DFT results

marcasite-type RuSb$_2$ (100), t$_{film}$ = 6.0 Å / revTPSS / calculated band-gap energy 0.00 eV; vs lab value: bulk RuSb2 (Pnnm): band gap 0.33 eV (electrical transport)
ordered Si$_{0.5}$Ge$_{0.125}$Sn$_{0.375}$ (Cm, No. 8), As$_{\mathrm{Ge}}$ center, 1/4 substitution / SevenNet-l3i5 (machine-learned potential) / substitution energy E$_{sub}$ 0.45 eV
AlSi$_2$TaO$_8$ (I$\bar{4}$m2, No. 119), Al$_{\mathrm{Si}}^{0}$ center (site 2 of 2), vs. pure elements, 24 atoms/cell / DFT (LDA) / formation energy 2.81 eV
CdCl2-type CdBr$_2$, 2D form, N = 3 layers / DFT (LDA) / energy of cleavage 0.12 J m-2